PBEsol+DMFT predicts that MoAg2Co (space group Cmcm, orthorhombic) has a calculated band gap of 0.00 eV.
Experimentally, Cu2GeS3 (Cc) has a band gap of 1.59 eV (exciton photoluminescence). GLLB-SC predicts that monoclinic copper germanium sulfide has a calculated band gap of 1.17 eV.
SG4 gives Ta7W (space group C2/m, monoclinic) (shear strain of +6.75% between the [010] and [001] directions) a calculated band gap of 0.00 eV.
HSE gives Ba2Bi2O7 (space group C2/m, monoclinic) ((010) in-plane biaxial strain of -2.4%) a calculated band gap of 2.61 eV.
TASK predicts that MgIn2SnO6 (space group P-3m1) has a calculated band gap of 1.36 eV.
evGW0@r2SCAN gives B2SbAs (space group Cm, monoclinic) (under uniaxial strain of +2% in the [100] direction) a calculated band gap of 1.20 eV.
rev-vdW-DF2 predicts that C15H10O2 (space group P-1, triclinic) (3 GPa) has a calculated band gap of 1.54 eV.
HSE12s predicts that UCuP2 (space group I4/mmm) (+4.5% biaxial strain in the (001) plane, other dimensions held) has a calculated band gap of 0.00 eV.
r2SCAN+rVV10+SOC gives ReCl6 (rhenium hexachloride) (space group P-31m, trigonal) a calculated band gap of 0.00 eV.
HSE gives Mg2GaAl3O8 (space group R3m) (-1.2% biaxial strain in the (10-10) plane) a calculated band gap of 5.65 eV.
AM05 predicts that AgScInAl (space group Pmmm, orthorhombic) has a calculated band gap of 0.00 eV.
optB88-vdW gives HfTi5Ga2O2 (space group Amm2, orthorhombic) a calculated band gap of 0.00 eV.
RS-DDH gives LaYO3 (lanthanum yttrium oxide) (space group P-6m2, hexagonal) ((0001) in-plane biaxial strain of +0.8%) a calculated band gap of 4.11 eV.
HSE gives Sr3Mg2Cu2As4 (space group P-3m1, trigonal) a calculated band gap of 1.07 eV.
HSE12s gives HfTi2Zn2Al2 (space group P2/m, monoclinic) a calculated band gap of 0.00 eV.
DD-r2SCANH predicts that CBr2Se4 (space group Pna2_1, orthorhombic) has a calculated band gap of 2.75 eV.